DFT results

crystal; symmetry; system; method; remark; result; experiment
Cd2ZnTe3; P1; Cu substituting for Zn (site 2 of 2), 1 in 4; HSE06; doubtful: it includes the strain energy of another functional's geometry; energy of substitution 1.52 eV; -
Ge5Si3C6; Cm; -; PBEsol; -; electronic DOS in a window of about ±0.4 eV centered on the Fermi energy 0.114 states/eV per atom; -
Ti-Co compound Ti2Co; I4/mmm, No. 139; (101) facet, 11.3 Å film; HSE06; doubtful; workfunction 3.01 eV; -
Mn-Fe-Al compound Mn2FeAl3; P4/mmm, No. 123; (101) facet, 10.8 Å film; v2-sregTM; -; net spin moment 0.95 Bohr magnetons per atom; -
Ti4NO; I41md; -; LDA; doubtful: it includes the strain energy of another functional's geometry; formation energy -1.98 eV atom⁻¹; -
antifluorite dimagnesium silicide; -; Ge-on-Mg substitution, 1 in 16; AM05; -; calculated HOMO-LUMO energy gap ΔE_HL 0.000 eV; -
PdTe2O5; C2/c, No. 15; -; HSE06; -; "calculated max. energy gap near E_F 2.743 eV; calculated HOMO-LUMO energy gap ΔE_HL 2.743 eV"; -
Pb3Sn2Se2Te3; R3m, No. 160; -; HSE06; -; calculated electronic band gap 0.57 eV; -
barium gold tin sulfide BaAu2SnS4; I222, No. 23; -; r2SCAN; -; m_h* (harmonic average over directions) 0.604 mₑ; -
LiCrSe2; R-3m; (11-20) surface, 14.6 Å film; HSE06; doubtful: it includes the strain energy of another functional's geometry; surface formation energy 0.83 J m⁻²; -
Cs2PbCl2At2; I4/mmm, No. 139; neutral interstitial H atom, 35-atom cell; DD-RSH-CAM; doubtful: the k-points may have missed a band edge, or a crossing of bands; "calculated max. energy gap near E_F 4.204 eV; calculated HOMO-LUMO energy gap ΔE_HL 4.204 eV"; -
Zr-Co compound ZrCo5; F-43m, No. 216; neutral Co-on-Zr antisite, 24-atom cell; LAK; -; "electronic DOS in a window of about ±0.4 eV centered on the Fermi energy 0.962 states/eV per atom; DOS spin polarization near E_F -60.09 %; total spin magnetic moment of the cell 36.18 Bohr magnetons; maximum spin magnetic moment on a single atom 2.110 Bohr magnetons"; -
barium vanadium oxide Ba2V5O9; P4/mmm, No. 123; N-on-O substitution (site 4 of 4), 1 in 18; HSE06; -; energy of substitution 3.14 eV; -
orthorhombic silicon(IV) sulfide; Ibam, No. 72; C-on-S substitution, 1 in 24; r2SCAN+D3(BJ); -; energy of substitution 5.00 eV; -
rubidium nickel sulfide Rb2Ni3S4; Fmmm, No. 69; neutral S-on-Ni antisite (site 2 of 2), 36-atom cell, from the pure elements; HSE06; -; defect formation enthalpy ΔH_f 3.03 eV; -
CdSb2O6; P-31m, No. 162; Mo-on-Sb substitution, 1 in 6; r2SCAN; doubtful; calculated max. energy gap near E_F 2.208 eV; CdSb2O6 (P-31m): optical gap 3.48 eV (at an unstated temperature, from a diffuse-reflectance Tauc plot, on a powder)
V2TaMoS8; Pmm2; -; HSE06+D3(BJ); -; "electronic DOS in a window of about ±0.4 eV centered on the Fermi energy 0.155 states/eV per atom; DOS spin polarization near E_F -1.38 %; maximum spin magnetic moment on a single atom 1.051 Bohr magnetons"; -
Zr-Ru-Rh compound Zr3RuRh2; P-3m1, No. 164; (10-10) facet, 8.0 Å film; PBEsol; -; surface formation energy 1.95 J m⁻²; -
BaCdAsF; P4/nmm, No. 129; (100) facet, 6.6 Å film; PBEsol; -; IP 3.56 eV; -
copper arsenide Cu8As; I4/mmm, No. 139; (100) facet, 7.7 Å film; r2SCAN; -; "nearest-neighbor distance averaged over all atoms 2.444 angstrom; slab thickness between the outermost nuclei 6.215 angstrom; shortest interatomic distance 2.395 angstrom"; -
akimotoite (magnesium metasilicate); R-3, No. 148; Mn-on-Si substitution, 1 in 8; PBEsol; -; "total spin magnetic moment of the cell 3 Bohr magnetons; maximum spin magnetic moment on a single atom 2.499 Bohr magnetons"; -
Ni-Cu compound Ni3Cu; Imm2, No. 44; neutral missing Ni atom (next to 4 Cu and 8 Ni), 36-atom cell; PBEsol; -; "electronic DOS in a window of about ±0.4 eV centered on the Fermi energy 1.439 states/eV per atom; DOS spin polarization near E_F -51.82 %; total spin magnetic moment of the cell 12.96 Bohr magnetons; maximum spin magnetic moment on a single atom 0.571 Bohr magnetons"; -
LiAgScAlSe4; I-4; -; LDA; doubtful: it includes the strain energy of another functional's geometry; enthalpy of mixing ΔH_mix from the I-4 end members LiAgAl2Se4 and LiAgSc2Se4 5.276 meV atom⁻¹; -
Ag-In compound Ag9In5; P3m1, No. 156; -; OFR2; doubtful: it includes the strain energy of another functional's geometry; formation energy 0.06 eV atom⁻¹; -
strontium calcium ruthenium oxide Sr3CaRu2O9; P21/c, No. 14; -; r2SCAN+D3(BJ); "not the ground state; doubtful: it includes the strain energy of another functional's geometry"; formation energy -2.40 eV atom⁻¹; -
InGaAsSb; Cm, No. 8; neutral In-on-Ga antisite (site 1 of 3), 36-atom cell, from the pure elements; r2SCAN+rVV10; -; defect formation enthalpy ΔH_f 0.09 eV; -
Ti2Pt3S5Se5; Cm, No. 8; -; HISS; -; calculated smallest direct gap 1.160 eV; -
Ca-Cu-Ga compound Ca4CuGa; I422, No. 97; neutral missing Ga atom, 24-atom cell; r2SCAN; -; "average outward movement of the atoms coordinating the defect site 0.083 angstrom; largest displacement of a host atom 0.281 angstrom"; -
calcium lanthanum cobalt germanide CaLaCo4Ge4; P4/mmm, No. 123; (101) facet, 3.7 Å film; r2SCAN; -; calculated electronic band gap 0.00 eV; -
SnGeO4; Pmmm, No. 47; (100) facet, 7.6 Å film; PBEsol+D3(BJ); -; E_vac − E_CBM 6.04 eV; -
GaAl4P2As3; I-4m2, No. 119; (100) facet, 5.9 Å film; HSE06; -; surface formation energy 0.91 J m⁻²; -
Sc-In compound Sc2In3; P4/m, No. 83; (100) facet, 3.5 Å film; PBEsol; -; workfunction 3.87 eV; -